Simulation summary

tetragonal Cu2CoTiSe4 (copper cobalt titanium selenide) (I-42m) | PET-OMat-S (machine-learned potential) | C44 15.37 GPa | ν (Hill average) 0.415 | vL (polycrystal) 4.034 km s⁻¹ | S-wave velocity of the polycrystalline material 1.534 km s⁻¹ | ΘD (elastic) 184.9 K
hexagonal gadolinium scandate (GdScO3) (P63/mmc) | MACE-MPA-0 (machine-learned potential) | C44 79.44 GPa | ν (Hill average) 0.302 | vL (polycrystal) 6.241 km s⁻¹ | S-wave velocity of the polycrystalline material 3.322 km s⁻¹ | ΘD (elastic) 456.8 K [measured: GdScO3 (Pnma): longitudinal speed of sound 6.57 km/s (averaged as for a polycrystal, from the elastic constants), transverse speed of sound 3.55 km/s (averaged as for a polycrystal, from the elastic constants)]
rhombohedral Al4Ti3C6 (aluminum titanium carbide) (R-3m) | SevenNet-l3i5 (machine-learned potential) | C44 119.6 GPa | ν (Hill average) 0.245 | vL (polycrystal) 9.676 km s⁻¹ | S-wave velocity of the polycrystalline material 5.624 km s⁻¹ | ΘD (elastic) 837.7 K
tetragonal UPTe (P4/nmm) | N12 | C44 13.86 GPa | highest spin moment of any atom 1.638 μB [measured: UPTe (I4/mmm): ordered moment 1.44 μB (for U, 4.2 K, neutron powder diffraction)]
tetragonal Mn7NiN2 (manganese nickel nitride) (P4/mmm) | MACE-MPA-0 (machine-learned potential) | C44 96.36 GPa | ν (Hill average) 0.212 | vL (polycrystal) 6.163 km s⁻¹ | S-wave velocity of the polycrystalline material 3.726 km s⁻¹ | ΘD (elastic) 560.5 K
RbCuF6 (R-3) | HSE06 | C44 4.21 GPa | ν (Hill average) 0.308 | vL (polycrystal) 2.346 km s⁻¹ | S-wave velocity of the polycrystalline material 1.236 km s⁻¹ | ΘD (elastic) 162.9 K
Hf2MnAu9 (P4/mmm), on the lattice of Nb2MnAu9 | PET-OMat-S (machine-learned potential) | C44 17.57 GPa | ν (Hill average) 0.442 | vL (polycrystal) 3.144 km s⁻¹ | S-wave velocity of the polycrystalline material 1.016 km s⁻¹ | ΘD (elastic) 131.4 K
hexagonal V4SnC2Se (P-6m2) | SevenNet-0 (machine-learned potential) | C44 33.62 GPa | ν (Hill average) 0.378 | vL (polycrystal) 5.925 km s⁻¹ | S-wave velocity of the polycrystalline material 2.623 km s⁻¹ | ΘD (elastic) 376.5 K